With GGA-PBEsol, we obtain for Ag2CdGeSe4 (I-4) (remark: doubtful) a directionally averaged lattice thermal conductivity κ_L at room temperature of 0.739 W/m-K, a lattice thermal conductivity κ_⊥ (normal to c) at room temperature of 0.724 W/m-K, a c-axis component of the lattice thermal conductivity tensor at room temperature of 0.770 W/m-K and a mean κ_lat of the monoisotopic crystal at room temperature of 0.742 W/m-K.

Calculations on rhombohedral beta-CCuNS with PET-OMat-S+D3(BJ) (machine-learned potential) yield a directionally averaged lattice thermal conductivity κ_L at room temperature of 4.324 W/m-K, a lattice thermal conductivity κ_⊥ (normal to c) at room temperature of 3.548 W/m-K, a c-axis component of the lattice thermal conductivity tensor at room temperature of 5.874 W/m-K and a mean κ_lat of the monoisotopic crystal at room temperature of 4.342 W/m-K.

Calculations on ordered Ge0.75Si0.25O2 (Pmmm, #47) with PET-OMat-S (machine-learned potential) yield a directionally averaged lattice thermal conductivity κ_L at room temperature of 27.84 W/m-K and a mean κ_lat of the monoisotopic crystal at room temperature of 28.91 W/m-K.

With PET-MAD-S 1.6 (machine-learned potential), we obtain for Ag2InGaS4 (I-4) a directionally averaged lattice thermal conductivity κ_L at room temperature of 0.754 W/m-K, a lattice thermal conductivity κ_⊥ (normal to c) at room temperature of 0.799 W/m-K, a c-axis component of the lattice thermal conductivity tensor at room temperature of 0.665 W/m-K and a mean κ_lat of the monoisotopic crystal at room temperature of 0.757 W/m-K.

With PET-MAD-S 1.6 (machine-learned potential), we obtain for beta-lutetium pyrosilicate a directionally averaged lattice thermal conductivity κ_L at room temperature of 8.309 W/m-K and a mean κ_lat of the monoisotopic crystal at room temperature of 8.317 W/m-K. Experimentally, it has a thermal conductivity of 4.4 W/(m K) (295 K).

With PET-MAD-S 1.6 (machine-learned potential), we obtain for GaIn2As2Sb (P3m1) a directionally averaged lattice thermal conductivity κ_L at room temperature of 10.39 W/m-K, a lattice thermal conductivity κ_⊥ (normal to c) at room temperature of 10.87 W/m-K, a c-axis component of the lattice thermal conductivity tensor at room temperature of 9.428 W/m-K and a mean κ_lat of the monoisotopic crystal at room temperature of 10.44 W/m-K.

With r²SCAN, we obtain for MgSeTe2Zn2 (P3m1, #156) (uniaxially strained by +3.6% along [0001]) a directionally averaged lattice thermal conductivity κ_L at room temperature of 6.114 W/m-K, a lattice thermal conductivity κ_⊥ (normal to c) at room temperature of 6.313 W/m-K, a c-axis component of the lattice thermal conductivity tensor at room temperature of 5.717 W/m-K and a mean κ_lat of the monoisotopic crystal at room temperature of 6.327 W/m-K.

Calculations on Ta2O5 (Cmmm) with GGA-PBEsol (remark: doubtful) yield a directionally averaged lattice thermal conductivity κ_L at room temperature of 14.07 W/m-K and a mean κ_lat of the monoisotopic crystal at room temperature of 14.08 W/m-K. In the lab, Ta2O5 (phase not stated) shows a thermal conductivity of 0.2 W/(m K) (thin film coating, photothermal displacement).

Calculations on La2VAsO8 (I-4m2) with GGA-PBEsol yield a directionally averaged lattice thermal conductivity κ_L at room temperature of 7.291 W/m-K, a lattice thermal conductivity κ_⊥ (normal to c) at room temperature of 6.513 W/m-K, a c-axis component of the lattice thermal conductivity tensor at room temperature of 8.846 W/m-K and a mean κ_lat of the monoisotopic crystal at room temperature of 7.295 W/m-K.

Calculations on Bi2CaMg2 (P-3m1, #164) with PET-OMAD-S+D3(BJ) (machine-learned potential) yield a directionally averaged lattice thermal conductivity κ_L at room temperature of 4.734 W/m-K, a lattice thermal conductivity κ_⊥ (normal to c) at room temperature of 4.577 W/m-K, a c-axis component of the lattice thermal conductivity tensor at room temperature of 5.048 W/m-K and a mean κ_lat of the monoisotopic crystal at room temperature of 4.751 W/m-K. In experiments on it, the thermal conductivity is 2.91 W/(m K) (polycrystal, 295 K, less the electrons' part, measured total less Wiedemann-Franz electronic part) and the thermal conductivity is 2.9 W/(m K) (polycrystal, 302 K, less the electrons' part).

With r²SCAN, we obtain for spinel sodium tungstate a directionally averaged lattice thermal conductivity κ_L at room temperature of 2.585 W/m-K and a mean κ_lat of the monoisotopic crystal at room temperature of 2.604 W/m-K.

Calculations on rhombohedral perovskite lanthanum aluminate (uniaxially strained by -1.6% along [0001]) with PET-OMAD-S (machine-learned potential) yield a directionally averaged lattice thermal conductivity κ_L at room temperature of 7.735 W/m-K, a lattice thermal conductivity κ_⊥ (normal to c) at room temperature of 6.938 W/m-K, a c-axis component of the lattice thermal conductivity tensor at room temperature of 9.329 W/m-K and a mean κ_lat of the monoisotopic crystal at room temperature of 7.740 W/m-K. Experimentally, unstrained LaAlO3 (R-3c) has a thermal conductivity of 0.32 W/(cm K) (single crystal, substrate at superconducting YBCO bolometer operating temperature) and a thermal conductivity of 11.5 W/(m K) (295 K, dc heated bar).

With GGA-PBEsol, we obtain for AlSc3GaN5 (R3m) (remark: doubtful) a directionally averaged lattice thermal conductivity κ_L at room temperature of 7.558 W/m-K, a c-axis component of the lattice thermal conductivity tensor at room temperature of 4.277 W/m-K and a mean κ_lat of the monoisotopic crystal at room temperature of 7.572 W/m-K.

With r²SCAN, we obtain for Be3Se4Zn (P-43m, #215) (remark: doubtful: two programs disagree under PBEsol) a directionally averaged lattice thermal conductivity κ_L at room temperature of 28.90 W/m-K and a mean κ_lat of the monoisotopic crystal at room temperature of 33.24 W/m-K.

Calculations on magnesium oxide (P63/m, #176) with PET-OMAD-S (machine-learned potential) yield a directionally averaged lattice thermal conductivity κ_L at room temperature of 36.30 W/m-K, a lattice thermal conductivity κ_⊥ (normal to c) at room temperature of 24.09 W/m-K, a c-axis component of the lattice thermal conductivity tensor at room temperature of 60.70 W/m-K and a mean κ_lat of the monoisotopic crystal at room temperature of 38.38 W/m-K. As measured, MgO (Fm-3m) has a thermal conductivity of 38 W/(m K) (ceramic, 298 K). As measured, MgO (cubic, Fm-3m) has a thermal conductivity of 37.7 W/(m K) (311 K).

Calculations on NaNbO3 (R3c) with GGA-PBEsol yield a directionally averaged lattice thermal conductivity κ_L at room temperature of 3.218 W/m-K, a lattice thermal conductivity κ_⊥ (normal to c) at room temperature of 3.082 W/m-K, a c-axis component of the lattice thermal conductivity tensor at room temperature of 3.490 W/m-K and a mean κ_lat of the monoisotopic crystal at room temperature of 3.219 W/m-K.

Calculations on wurtzite MgSe (P63mc) with GGA-PBEsol yield a directionally averaged lattice thermal conductivity κ_L at room temperature of 16.00 W/m-K, a lattice thermal conductivity κ_⊥ (normal to c) at room temperature of 15.17 W/m-K, a c-axis component of the lattice thermal conductivity tensor at room temperature of 17.68 W/m-K and a mean κ_lat of the monoisotopic crystal at room temperature of 17.07 W/m-K.

With GGA-PBEsol, we obtain for Sr3AsCl3 (Pm-3m) (remark: doubtful: two programs disagree under PBEsol) a directionally averaged lattice thermal conductivity κ_L at room temperature of 3.082 W/m-K and a mean κ_lat of the monoisotopic crystal at room temperature of 3.095 W/m-K.

With r²SCAN, we obtain for Li2MgCdAs2 (P-4m2) a directionally averaged lattice thermal conductivity κ_L at room temperature of 3.923 W/m-K, a lattice thermal conductivity κ_⊥ (normal to c) at room temperature of 4.382 W/m-K, a c-axis component of the lattice thermal conductivity tensor at room temperature of 3.006 W/m-K and a mean κ_lat of the monoisotopic crystal at room temperature of 3.992 W/m-K.

With PET-OMat-S (machine-learned potential), we obtain for SiSe2 (I-42d) a directionally averaged lattice thermal conductivity κ_L at room temperature of 4.896 W/m-K, a lattice thermal conductivity κ_⊥ (normal to c) at room temperature of 4.888 W/m-K, a c-axis component of the lattice thermal conductivity tensor at room temperature of 4.912 W/m-K and a mean κ_lat of the monoisotopic crystal at room temperature of 5.081 W/m-K.

Calculations on BiMgNa (R-3m, #166) with r²SCAN yield a directionally averaged lattice thermal conductivity κ_L at room temperature of 3.662 W/m-K, a lattice thermal conductivity κ_⊥ (normal to c) at room temperature of 4.197 W/m-K, a c-axis component of the lattice thermal conductivity tensor at room temperature of 2.591 W/m-K and a mean κ_lat of the monoisotopic crystal at room temperature of 3.675 W/m-K.

With PET-OMAD-S+D3(BJ) (machine-learned potential), we obtain for As2BGa (P-4m2, #115) (pressure: 6 GPa) a directionally averaged lattice thermal conductivity κ_L at room temperature of 59.07 W/m-K, a lattice thermal conductivity κ_⊥ (normal to c) at room temperature of 65.59 W/m-K, a c-axis component of the lattice thermal conductivity tensor at room temperature of 46.04 W/m-K and a mean κ_lat of the monoisotopic crystal at room temperature of 61.34 W/m-K.

Calculations on As3B4Sb (P-43m, #215) with GGA-PBEsol yield a directionally averaged lattice thermal conductivity κ_L at room temperature of 313.7 W/m-K and a mean κ_lat of the monoisotopic crystal at room temperature of 366.5 W/m-K.

Calculations on rhombohedral tungsten disulfide (+4.5% equibiaxial strain in (0001)) with PET-OMat-S+D3(BJ) (machine-learned potential) yield a directionally averaged lattice thermal conductivity κ_L at room temperature of 77.86 W/m-K, a lattice thermal conductivity κ_⊥ (normal to c) at room temperature of 115.3 W/m-K, a c-axis component of the lattice thermal conductivity tensor at room temperature of 2.921 W/m-K and a mean κ_lat of the monoisotopic crystal at room temperature of 98.33 W/m-K. In the lab, unstrained WS2 (P63/mmc) shows a thermal conductivity of 53 W/(m K) (bilayer), a thermal conductivity of 124 W/(m K) (in the basal plane, 295 K) and a thermal conductivity of 1.7 W/(m K) (along c, 295 K).